DFT results

RuNiCuAl3 (P3m1) / TPSS (remark: doubtful: it includes the strain energy of another functional's geometry) / formation energy per atom -0.51 eV per atom
CsKPdBr4 (Pmmm) / PET-OMAD-S (machine-learned potential) / volume 37.0 Å3/atom
ScInN2 (C2/m), +2% biaxial strain in the (001) plane / GGA-PBEsol / d_max from In to its first coordination shell 2.374 Å / (001) out-of-plane strain -1.591 %
LaInSc2O6 (R3) / GGA-PBEsol / average electron effective mass 0.55 mₑ
GeSi2 (P-3m1), +2.4% uniaxial strain along [1-100] / GGA-PBEsol / hole eff. mass (directional harmonic avg.) 0.160 mₑ / total energy per atom referenced to zero strain 5.431 meV per atom / uniaxial normal stress (compression negative) 3.522 GPa
W2Mo2S5Se3, 2D form, +3.6% uniaxial strain in its plane, at right angles to a shortest lattice vector, other dimensions held / MS2 (remark: doubtful) / EA 4.12 eV
Sn2NbTiO6 (I4mm) / GGA-PBEsol / density of states within about 0.2 eV of the Fermi energy 0.250 states/eV per atom
InNbS2Se2 (Pm), +1.5% uniaxial strain along [001], other dimensions held / rev-vdW-DF2 (remark: doubtful) / density of states within about 0.2 eV of the Fermi energy 0.188 states/eV per atom
Al2PAs (Cm) / LAK (remark: doubtful: it includes the strain energy of another functional's geometry) / formation energy per atom -0.66 eV per atom
In3GaP4 (P-4m2), +1.6% biaxial strain in the (001) plane, other dimensions held / GFN1-xTB (tight binding) / total energy per atom referenced to zero strain 5.929 meV per atom / ⟨σ∥⟩ (tension positive) 2.268 GPa
diamond cubic Sn, at 0.5 GPa / GFN1-xTB (tight binding) / enthalpy relative to the Pm-3m phase 481.0 meV per atom
Cs2Ge2Br3I3 (Cm), -2.4% biaxial strain in the (001) plane / GLLB-SC / calculated direct gap Eg,dir 0.556 eV
FeZnO2 (C2/m) / revPBE (remark: not the ground state; doubtful) / density of states within about 0.4 eV of the Fermi energy 0.567 states/eV per atom
Cr2Te3 (R-3), -0.5% biaxial strain in the (11-20) plane / GGA-PBEsol / density of states within about 0.2 eV of the Fermi energy 0.357 states/eV per atom / spin polarisation in the vicinity of the Fermi level 66.23 % / maximum site-projected spin moment 2.973 μ_B / total energy per atom referenced to zero strain 0.375 meV per atom / ⟨σ∥⟩ (tension positive) -0.461 GPa [measured: Cr2Te3 (P-31c): ordered moment 2.78 μB (for Cr, the largest of three Cr sites, by neutron scattering, on a single crystal)]
CaMnBi2 (P4/nmm), +3% shear strain between [110] and [001] / r²SCAN (remark: not the ground state) / density of states within about 0.2 eV of the Fermi energy 0.531 states/eV per atom / spin polarisation in the vicinity of the Fermi level -25.28 % / maximum site-projected spin moment 4.136 μ_B [measured: CaMnBi2 (P4/nmm): ordered moment 3.73 μB (for Mn, at 10 K, by neutron diffraction, on a powder)]
Sc4AlGaN6 (C2) / DFT-LDA / hole eff. mass (directional harmonic avg.) 0.472 mₑ
Mg2SnGeO6 (R3), +0.75% shear strain between [0001] and [11-20] / SevenNet-0 (machine-learned potential) / total energy per atom referenced to zero strain 0.115 meV per atom / τ 0.449 GPa
Mg2Zn (I4/mmm) / GGA-PBE / ρ 3.212 g/cm³ / nearest-neighbor distance averaged over all atoms 2.853 Å / unit-cell parameter a 3.232 Å / unit-cell edge length c 11.28 Å / average nearest-neighbor distance at the 12-coordinate Mg site 3.092 Å
In2AlAs3 (P3m1), -3.6% uniaxial strain along [11-20] / GGA-PBE / total energy per atom referenced to zero strain 8.797 meV per atom / uniaxial normal stress (compression negative) -2.923 GPa
WMoSe4, 2D form, +1% biaxial strain in its plane / DFT-LDA / EA 3.93 eV
H4CuO2Cl2 (C2/m) / GGA-PBE (remark: not the ground state) / magnetic moment 0.11 μ_B/atom
YBi (Fm-3m), on the lattice of YSb / CHGNet 0.3.0 (machine-learned potential) / bulk modulus B 77 GPa
NbMoCo6 (P-6m2), -3.6% uniaxial strain along [11-20], other dimensions held / GGA-PBE / nearest-neighbor distance averaged over all atoms 2.424 Å / minimum first-shell coordination distance d_min of Nb 2.474 Å / d_max from Nb to its first coordination shell 2.568 Å
MoPtNiAl3 (Amm2), +2.4% uniaxial strain along [100] / GGA-PBEsol / volume 13.8 Å3/atom